Calculations on tetragonal TiWAl6 (P4/mmm) with EAM (force field) (remark: doubtful: it relaxed to a cell whose proportions differ from the given one's by over 8%) yield an elastic constant C44 of 32.22 GPa.

Calculations on trigonal MgHg2S2Se (P3m1) with SevenNet-0 (machine-learned potential) yield an elastic constant C44 of 10.26 GPa.

Calculations on hexagonal Sc2AgGeN4 (P-6m2) with PET-MAD-S 1.6 (machine-learned potential) yield an elastic constant C44 of 69.57 GPa and a Poisson's ratio from the Hill-averaged bulk and shear moduli of 0.382.

Calculations on TiFeTe (F-43m) with r²SCAN yield an elastic constant C44 of 70.58 GPa, a Poisson's ratio from the Hill-averaged bulk and shear moduli of 0.275, a longitudinal acoustic velocity (polycrystalline average) of 5.915 km/s, a v_t (polycrystal) of 3.298 km/s and an elastic Debye temperature θ_D of 428.1 K.

Calculations on tetragonal ordered Ta2.5Nb2.5Si3 (I-4) with MACE-MPA-0 (machine-learned potential) yield an elastic constant C44 of 134.9 GPa, a Poisson's ratio from the Hill-averaged bulk and shear moduli of 0.280, a longitudinal acoustic velocity (polycrystalline average) of 6.614 km/s, a v_t (polycrystal) of 3.659 km/s and an elastic Debye temperature θ_D of 481.8 K.

Calculations on In3P2Sb (I-4m2) (on the lattice of In3As2Sb) with GGA-PBEsol yield an elastic constant C44 of 32.04 GPa, a Poisson's ratio from the Hill-averaged bulk and shear moduli of 0.237, a longitudinal acoustic velocity (polycrystalline average) of 3.922 km/s, a v_t (polycrystal) of 2.304 km/s and an elastic Debye temperature θ_D of 243.9 K.

Calculations on cubic zirconium nitride (Fm-3m) (in the TiN lattice) with GGA-PBE yield an elastic constant C44 of 128.7 GPa.

Calculations on rhombohedral CuAlCr2Te6 (R3) with MACE-MPA-0 (machine-learned potential) yield an elastic constant C44 of 9.56 GPa.

With PET-OMat-S (machine-learned potential), we obtain for tetragonal EuPd2Ge2 (P4/nmm) an elastic constant C44 of 33.45 GPa, a Poisson's ratio from the Hill-averaged bulk and shear moduli of 0.379, a longitudinal acoustic velocity (polycrystalline average) of 3.748 km/s, a v_t (polycrystal) of 1.652 km/s and an elastic Debye temperature θ_D of 205.8 K.

With GGA-PBEsol, we obtain for Heusler MgNi2Sn an elastic constant C44 of 88.70 GPa, a Poisson's ratio from the Hill-averaged bulk and shear moduli of 0.318, a longitudinal acoustic velocity (polycrystalline average) of 5.134 km/s, a v_t (polycrystal) of 2.652 km/s and an elastic Debye temperature θ_D of 365.6 K.

With PET-OMat-S (machine-learned potential), we obtain for rhombohedral ordered NiGe0.25Si0.75 (R3) an elastic constant C44 of 25.25 GPa.

As measured, unstrained GaAs (F-43m) has a Poisson's ratio of 0.24, a longitudinal speed of sound of 5.24 km/s, a transverse speed of sound of 3.35 km/s (single crystal, 300 K, piezoelectrically active shear mode) and a Debye temperature of 350 K. With GFN1-xTB (tight binding), we obtain for wurtzite gallium arsenide (P63mc) (in the AlAs lattice) an elastic constant C44 of 24.81 GPa, a Poisson's ratio from the Hill-averaged bulk and shear moduli of 0.349, a longitudinal acoustic velocity (polycrystalline average) of 5.016 km/s, a v_t (polycrystal) of 2.414 km/s and an elastic Debye temperature θ_D of 289.7 K.

Calculations on tetragonal CaHfNi2C2 (P-4m2) with PET-OMat-S (machine-learned potential) yield an elastic constant C44 of 23.00 GPa.

Calculations on tetragonal SnTiO2S (P4/mmm) with SevenNet-0 (machine-learned potential) yield an elastic constant C44 of 34.42 GPa, a Poisson's ratio from the Hill-averaged bulk and shear moduli of 0.270, a longitudinal acoustic velocity (polycrystalline average) of 6.267 km/s, a v_t (polycrystal) of 3.518 km/s and an elastic Debye temperature θ_D of 472.9 K.

With MACE-MPA-0 (machine-learned potential), we obtain for rhombohedral MnB2VO6 (R-3) an elastic constant C44 of 39.64 GPa.

With PET-OMat-S (machine-learned potential), we obtain for hexagonal VNbC2 (P-6m2) an elastic constant C44 of 72.88 GPa, a Poisson's ratio from the Hill-averaged bulk and shear moduli of 0.319, a longitudinal acoustic velocity (polycrystalline average) of 8.236 km/s, a v_t (polycrystal) of 4.244 km/s and an elastic Debye temperature θ_D of 646.9 K.

With SevenNet-0 (machine-learned potential), we obtain for rhombohedral ScInO3 (R32) an elastic constant C44 of 61.28 GPa, a Poisson's ratio from the Hill-averaged bulk and shear moduli of 0.334, a longitudinal acoustic velocity (polycrystalline average) of 6.620 km/s, a v_t (polycrystal) of 3.309 km/s and an elastic Debye temperature θ_D of 474.1 K.

With MACE-MPA-0 (machine-learned potential), we obtain for RuCoNiAl3 (P4mm) an elastic constant C44 of 111.5 GPa, a Poisson's ratio from the Hill-averaged bulk and shear moduli of 0.263, a longitudinal acoustic velocity (polycrystalline average) of 6.850 km/s, a v_t (polycrystal) of 3.886 km/s and an elastic Debye temperature θ_D of 554.8 K.

In experiments on Co (Fm-3m), the C44 is 92 GPa (298 K), the Poisson's ratio is 0.337 (β (fcc), 298 K) and the Debye temperature is 410 K (cubic). In experiments on Co (P63/mmc), the longitudinal speed of sound is 5.73 km/s (298 K) and the transverse speed of sound is 3.04 km/s. In experiments on Co (cubic close-packed (fcc), nanocrystalline, Fm-3m), the ordered moment is 1.8 μB (film, 21.6 nm, for Co, 300 K, SQUID magnetometry). Calculations on beta-cobalt with GGA-PBEsol yield an elastic constant C44 of 169.0 GPa, a maximum local spin moment of 1.732 μ_B, a Poisson's ratio from the Hill-averaged bulk and shear moduli of 0.286, a longitudinal acoustic velocity (polycrystalline average) of 6.564 km/s, a v_t (polycrystal) of 3.592 km/s and an elastic Debye temperature θ_D of 546.1 K.

With SevenNet-l3i5 (machine-learned potential), we obtain for trigonal HfZrSiN3 (P3m1) an elastic constant C44 of 109.8 GPa, a Poisson's ratio from the Hill-averaged bulk and shear moduli of 0.297, a longitudinal acoustic velocity (polycrystalline average) of 6.444 km/s, a v_t (polycrystal) of 3.461 km/s and an elastic Debye temperature θ_D of 523.7 K.

With PET-OMat-S (machine-learned potential), we obtain for trigonal Hg3S2Se (P3m1) (in the Cd3S2Se lattice) an elastic constant C44 of 13.35 GPa, a Poisson's ratio from the Hill-averaged bulk and shear moduli of 0.366, a longitudinal acoustic velocity (polycrystalline average) of 3.146 km/s, a v_t (polycrystal) of 1.448 km/s and an elastic Debye temperature θ_D of 161.2 K.

Calculations on Fe2Rh3In (P-3m1) with PET-OMat-S (machine-learned potential) yield an elastic constant C44 of 58.24 GPa.

As measured, W (Im-3m) has a C44 of 160.7 GPa (single crystal, 300 K, adiabatic), a Poisson's ratio of 0.27 (polycrystal, 298 K, typical value, isotropic), a longitudinal speed of sound of 5.15 km/s, a transverse speed of sound of 2.86 km/s (298 K) and a Debye temperature of 400 K (calorimetric, low-temperature limit). With GGA-PBE, we obtain for tungsten an elastic constant C44 of 144.9 GPa, a Poisson's ratio from the Hill-averaged bulk and shear moduli of 0.287, a longitudinal acoustic velocity (polycrystalline average) of 5.170 km/s, a v_t (polycrystal) of 2.827 km/s and an elastic Debye temperature θ_D of 372.1 K.

With MACE-MPA-0 (machine-learned potential), we obtain for Co3Pd (P-6m2) an elastic constant C44 of 70.49 GPa, a Poisson's ratio from the Hill-averaged bulk and shear moduli of 0.302, a longitudinal acoustic velocity (polycrystalline average) of 5.634 km/s, a v_t (polycrystal) of 3.000 km/s and an elastic Debye temperature θ_D of 433.5 K.

Calculations on tetragonal Cu6PtGa (P4/mmm) with PET-OMat-S (machine-learned potential) yield an elastic constant C44 of 68.31 GPa.

Experiment gives SnO2 (P42/mnm) a C44 of 103.1 GPa (single crystal, 300 K) and a Poisson's ratio of 0.29 (single crystal, Voigt-Reuss-Hill average of ultrasonic elastic constants). With GGA-PBEsol, we obtain for rutile tin dioxide (P42/mnm) an elastic constant C44 of 90.94 GPa and a Poisson's ratio from the Hill-averaged bulk and shear moduli of 0.300.

With MACE-MPA-0+D3(BJ) (machine-learned potential), we obtain for Li2SbNbO6 (R-3) an elastic constant C44 of 106.3 GPa, a Poisson's ratio from the Hill-averaged bulk and shear moduli of 0.229, a longitudinal acoustic velocity (polycrystalline average) of 7.278 km/s, a v_t (polycrystal) of 4.314 km/s and an elastic Debye temperature θ_D of 645.1 K.

With PET-OMat-S (machine-learned potential), we obtain for trigonal Ni3Ag2Cu (P3m1) an elastic constant C44 of 36.73 GPa, a Poisson's ratio from the Hill-averaged bulk and shear moduli of 0.351, a longitudinal acoustic velocity (polycrystalline average) of 4.606 km/s, a v_t (polycrystal) of 2.205 km/s and an elastic Debye temperature θ_D of 311.1 K.

With SevenNet-l3i5 (machine-learned potential), we obtain for tetragonal Li2BiNbO6 (P4/m) an elastic constant C44 of 43.33 GPa, a Poisson's ratio from the Hill-averaged bulk and shear moduli of 0.269, a longitudinal acoustic velocity (polycrystalline average) of 6.066 km/s, a v_t (polycrystal) of 3.409 km/s and an elastic Debye temperature θ_D of 485.0 K.

Calculations on WRu3 (Pm-3m) with GGA-PBE yield an elastic constant C44 of 227.8 GPa, a Poisson's ratio from the Hill-averaged bulk and shear moduli of 0.274, a longitudinal acoustic velocity (polycrystalline average) of 6.234 km/s, a v_t (polycrystal) of 3.478 km/s and an elastic Debye temperature θ_D of 473.9 K.

With PET-MAD-S 1.6 (machine-learned potential), we obtain for trigonal Zr10AlGaSi6 (P-31m) an elastic constant C44 of 70.15 GPa, a Poisson's ratio from the Hill-averaged bulk and shear moduli of 0.238, a longitudinal acoustic velocity (polycrystalline average) of 6.133 km/s, a v_t (polycrystal) of 3.594 km/s and an elastic Debye temperature θ_D of 448.4 K.

When Fe (Im-3m) is measured, the longitudinal speed of sound is 5.85 km/s (polycrystal, 293 K) and the transverse speed of sound is 3224 m/s (293 K). When Fe (bcc, Im-3m) is measured, the Poisson's ratio is 0.293. When Fe (α, bcc, Im-3m) is measured, the Debye temperature is 467 K. With rev-vdW-DF2, we obtain for Fe (Fm-3m) (remark: doubtful) an elastic constant C44 of 258.0 GPa, a Poisson's ratio from the Hill-averaged bulk and shear moduli of 0.245, a longitudinal acoustic velocity (polycrystalline average) of 7.707 km/s, a v_t (polycrystal) of 4.478 km/s and an elastic Debye temperature θ_D of 684.2 K.